Q: What does PET-MAD, by classical dynamics at 300 K give for CaMgSi₂O₆ (P1̄, No. 2) (temperature: 1200)?
A: The linear thermal expansion at 300 K in dynamics under a universal potential is 9.3 10⁻⁶/K.

Task: estimate the VASP (RPBE) result for the +2% strained Os₃Cu/Os(0001) surface at 100 Pa and 400 °C (remark: counted from water less hydrogen).
Answer: energy of adsorbed O -0.63 eV

Q: What does a hybrid's calculation of manganese's light (HSE06 ΔSCF on r2SCAN+U's structure, scaled to measurement) give for alpha-ZnP₂O₆ (C2/c, No. 15)?
A: The energy of Mn²⁺'s emission is 1.99 eV.

Task: estimate the RPBE result for the (010) NiPtSn₂ surface (Pnnm, No. 58).
Answer: adsorption energy of C by RPBE 3.53 eV, adsorption energy of CH3 by RPBE 0.66 eV and adsorption energy of C less that of CH3 by RPBE 2.86 eV

Task: estimate the VASP (PBEsol with hybrid band edges) result for 4H-SiC with aluminum doping of 10^17.9 cm⁻³ for a growth temperature of 1475 °C and an anion share of 0.
Answer: log10 of the holes per cm³ 15.81, log10 of the compensating charge per cm³ 14.36 and supersaturation -0.502 eV

Q: What does r2SCAN+rVV10 give for P on S's site in CuZn2AlS4 (Pnma)?
A: The room-temperature width of the acceptor's emission band is 0.24 eV and the defect's Huang-Rhys factor is 4.8.

Task: estimate the VASP (RPBE) result for −1.5% strained Pt/Re/Ru(0001) at 200 °C.
Answer: d-band centre -2.80 eV, lowest exchange energy with the second layer 0.93 eV, C-O stretch of atop CO 2069 cm⁻¹ and desorption temperature 262 K

Q: What does DFT (r2SCAN) give for Mg₂Pt (I4/mcm, No. 140)?
A: The volume is 18.7 Å³ per atom.

Task: estimate the DFT (r2SCAN) result for MgMoO3 (P-1).
Answer: formation energy -2.41 eV per atom

Task: estimate the r2SCAN+rVV10 result for RbLi₂Sb (Fm3̄m, No. 225).
Answer: magnetic moment 0.00 μB per atom

Task: estimate the DFT (r2SCAN) result for the (201) surface of RaPtP (P213).
Answer: work function 2.80 eV

Task: estimate the DFT (PBEsol) result for 5-µm-thick zinc-blende BP doped at 1 × 10¹⁷ cm⁻³.
Answer: energy above the binaries 0.0 meV per atom

Q: What does r2SCAN+rVV10 give for ZnNiF6 (P42nm)?
A: The formation energy is -2.07 eV per atom.

Task: estimate the DFT (r2SCAN) result for Mg(IO₃)₂ (P2₁, No. 4).
Answer: density 4.62 g/cm³ and cohesive energy 3.34 eV/atom

Q: What does DFT (PBE) give for La₃Ni₄ (R3̄m, No. 166)?
A: The calculated band gap is 0.00 eV.

Q: What does r2SCAN+rVV10 give for KAcSiSe₄ (P2₁, No. 4)?
A: The formation energy is -1.52 eV per atom.

Q: What does r2SCAN+rVV10 give for CsAg₃Te₂ (C2/m, No. 12)?
A: The magnetic moment is 0.00 μB per atom.

Q: What does PBE0 give for CaHgO₂ (R3̄m, No. 166)?
A: The formation energy is -1.79 eV per atom.

Task: estimate the DD-r2SCANH with spin-orbit coupling result for Li2WO4 (Fd-3m).
Answer: calculated band gap 8.01 eV
When Li2WO4 (R-3) is measured, the optical gap is 4.1 eV (direct-transition Tauc fit, Kubelka-Munk Tauc plot).

Task: estimate the DFT (r2SCAN) result for Mg₃Hf₂Pd₃ (P4mm, No. 99).
Answer: density 8.74 g/cm³, energy above competing phases 0 meV/atom, cohesive energy 4.35 eV/atom and states at Fermi level 0.47 per eV per atom

Task: estimate the DFT (PBE) result for the (100) SrNiSn₃ surface (I4mm, No. 107) (spin-restricted).
Answer: surface energy 0.56 J/m²

Task: estimate the HSE06 defect and phase energies in mass-action equilibrium result for GaSe (dopant: Cd, doping density: 10^16.1/cm³, growth: 500 °C at anion share 1).
Answer: log10 of the solubility per cm³ 15.14 and supersaturation 0.290 eV

Task: estimate the r2SCAN+rVV10 result for CsMgCl₃ (R3̄m, No. 166).
Answer: density 3.27 g/cm³, energy above competing phases -27 meV/atom and cohesive energy 3.66 eV/atom
When CsMgCl3 (hexagonal, CsNiCl3 type, P63/mmc) is measured, the density is 3.09 g/cm³ (single crystal, X-ray density).

Q: What does DFT (r2SCAN) give for Lu3Y2Pt2In (I-42m)?
A: The formation energy is -0.91 eV per atom.

Q: What does r2SCAN+rVV10 give for Tl₃SbO₃ (P3̄, No. 147)?
A: The calculated band gap is 1.14 eV.

Task: estimate the DFT (r2SCAN) result for RbTl(BF₄)₂ (R3̄m, No. 166).
Answer: electronic permittivity by r2SCAN 2.03

Q: What does PBE hop and exchange barriers with kinetic Monte Carlo give for the Rh(100) surface kept at 440 K and dosed with copper at 0.2 ML/s?
A: The atoms swapped into the seed is 0.0 %.

Task: estimate the HSE06+D3 result for AgAlI4 (I-42m).
Answer: formation energy -0.60 eV per atom

Task: estimate the VASP (PBEsol, Makov-Payne) result for Ge-doped Al₄₀Ga₆In₁B₁N₄₈ under −2% strain.
Answer: (+/−) depth -0.0636 eV, correlation energy U 0.235 eV and optical ionisation energy 1.08 eV

Task: estimate the DFT (r2SCAN) result for Ni₆InPo₂ (I4mm, No. 107).
Answer: formation energy 0.03 eV per atom

Q: What does our DFT code (PBEsol) give for HfO2: the (−111) surface of monoclinic HfO2 with 1 N and 3 H added, and 2 O removed, structure 18f61e?
A: The energy from the start is -1.31 eV.

Q: What does a learned potential, which relaxed it where DFT didn't give for CsMgPt5Bi2 (P4/mmm)?
A: The volume, as a learned potential alone relaxes it is 22.24 Å³ per atom, the formation energy, as a learned potential alone relaxes it is -0.414 eV per atom and the energy above rivals, as a learned potential alone relaxes it is -10 meV per atom.